Calculated properties

crystal	space group	system	functional	remark	result	measured
14H-CSi	-	+0.8% biaxial strain in the (0001) plane	Tersoff (force field)	-	energy relative to the unstrained structure 2.409 meV atom⁻¹; mean in-plane stress σ_∥ (positive = tensile) 4.702 GPa	-
HfO6Pb2Ru	#123	at 6 GPa	DFT (PBE)	-	atomic volume 13.1 Å^3/atom	-
cubic O3SrZr	-	-	DFT (PBE)	-	lattice constant a 4.175 Å; crystal density 5.176 g/cm^3; average nearest-neighbor distance 2.260 Å	a = 4.154 Å (cubic perovskite), density = 5.48 g/cm³ (cubic perovskite, pycnometry)
InIrLi2	#216	-	optB86b-vdW	-	formation energy per atom -0.26 eV/atom	-
Se3W	#191	-	DFT (r2SCAN)	-	electronic density of states near the Fermi level (within about 0.4 eV) 0.652 states/eV per atom	-
hexagonal close-packed Ir	-	-3% biaxial strain in the (0001) plane	DFT (PBE)	-	lowest zone-center optical phonon frequency (negative if imaginary) 113.9 1/cm	-
Co3Fe	#221	-	DFT (PBE)	-	atomic volume 11.1 Å^3/atom	-
HgSeTe2Zn2	#156	-3.6% biaxial strain in the (0001) plane, other dimensions held	PET-OMat-S (machine-learned potential)	-	energy relative to the unstrained structure 23.96 meV atom⁻¹; mean in-plane stress σ_∥ (positive = tensile) -3.861 GPa	-
Lu4O12Ti3	#148	-3% biaxial strain in the (0001) plane	SevenNet-0+D3(BJ) (machine-learned potential)	-	energy relative to the unstrained structure 23.04 meV atom⁻¹; mean in-plane stress σ_∥ (positive = tensile) -11.13 GPa	-
cubic double perovskite Ba2NbO6Y	-	+2% biaxial strain in the (111) plane	DFT (PBEsol)	doubtful: the result may have an error that comes from the set-up or the analysis	electron effective mass 0.64 mₑ	-
layered α-AlLiO2	-	-1% biaxial strain in the (0001) plane	rigid-ion Morse (force field)	-	energy relative to the unstrained structure 2.661 meV atom⁻¹; mean in-plane stress σ_∥ (positive = tensile) -5.460 GPa	-
AuIn	#156	-	SCAN	-	electronic density of states near the Fermi level (within about 0.2 eV) 0.360 states/eV per atom; mean Fermi velocity ⟨v_F⟩ 9.316 10⁵ m/s	-
CTaW	#12	-3.6% biaxial strain in the (001) plane, other dimensions held	DFT (PBE)	-	average nearest-neighbor distance 2.096 Å; shortest W–X distance (X in the first shell) 2.082 Å; maximum distance from W to its first-shell neighbors 2.129 Å	-
AgMn	#221	-	DFT (PBE)	not the ground state	formation energy per atom 0.24 eV/atom	-
Co2MgO3	#44	-	rigid-ion Morse (force field)	not the ground state	Hill shear modulus 31.99 GPa; Young's modulus (Voigt–Reuss–Hill average) 88.08 GPa; Poisson's ratio from the Hill-averaged bulk and shear moduli 0.377; longitudinal sound speed in the polycrystalline material 6.086 km s⁻¹; v_t (polycrystal) 2.706 km s⁻¹; θ_D from elastic constants 396.6 K	-
Cr4LuTb	#216	-	SevenNet-0 (machine-learned potential)	without LO-TO splitting	ω_max(Γ) 181 1/cm	-
O2Pt	-	2D form	HSE06@PBE	-	electron affinity 4.97 eV	-
Al4O8SnZn	#12	-0.75% biaxial strain in the (001) plane	PET-OMAD-S (machine-learned potential)	-	atomic volume 10.4 Å^3/atom	-
WRuN2	Pmm2	-	PET-OMat-S (machine-learned potential)	without LO-TO splitting	ω_max(Γ) 494 1/cm	-
Tl2Cr2As2O7	P1	-	PBE+U	-	lattice constant a 5.348 Å; b 5.597 Å; c-axis length 9.925 Å	-
HgTe2Zn	#160	-	DFT-LDA	-	formation energy per atom -0.15 eV/atom	-
InS3Sc	#156	-	PBE0	-	theoretical smallest direct gap 3.269 eV	-
perovskite EuO3Ti	#221	+0.5% biaxial strain in the (001) plane	DFT (PBEsol)	-	magnetization M 1.37 Bohr magnetons per atom	unstrained EuO3Ti (I4/mcm): saturation moment per atom = 1.386 μB (powder, in a saturating field, 1.3 K, saturation magnetisation above 1.4 T)
BiGaGe2Te5	#156	-	revTPSS	-	electronic density of states near the Fermi level (within about 0.2 eV) 0.375 states/eV per atom	-
In2MnFeO6	P21/c	-	DFT (r2SCAN)	-	magnetization M 0.00 Bohr magnetons per atom	-
PbPdS2	#74	-	SevenNet-0 (machine-learned potential)	doubtful: it relaxed to a cell whose proportions differ from the given one's by over 8%	atomic volume 23.6 Å^3/atom	-
Al2BFe3	#212	-	DFT (PBE)	-	atomic volume 11.1 Å^3/atom	-
NbW2Mo	Pmmm	-1.5% biaxial strain in the (001) plane, other dimensions held	DFT (PBE)	doubtful	energy relative to the unstrained structure 14.81 meV atom⁻¹	-
MoN	#194	+1% biaxial strain in the (0001) plane	MACE-MPA-0 (machine-learned potential)	-	lowest zone-center optical phonon frequency (negative if imaginary) 101.5 1/cm	-
Hf2SSe5Zr	#156	-	MACE-MPA-0+D3(BJ) (machine-learned potential)	-	formation energy per atom -1.42 eV/atom	-
Fe3MnNi4	#10	+0.75% biaxial strain in the (001) plane	DFT (PBEsol)	-	electronic density of states near the Fermi level (within about 0.2 eV) 0.937 states/eV per atom; spin polarisation in the vicinity of the Fermi level 4.87 %; maximum local spin moment 2.534 μ_B; energy relative to the unstrained structure 1.388 meV atom⁻¹; mean in-plane stress σ_∥ (positive = tensile) 3.101 GPa	-
Fe	#139	+2% biaxial strain in the (001) plane	DFT (PBE)	-	lattice constant a 2.467 Å; c-axis length 3.623 Å; crystal density 8.410 g/cm^3; average nearest-neighbor distance 2.467 Å; shortest Fe–X distance (X in the first shell) 2.467 Å; maximum distance from Fe to its first-shell neighbors 2.515 Å	unstrained Fe (bcc, Im-3m): density = 7.874 g/cm³ (293 K)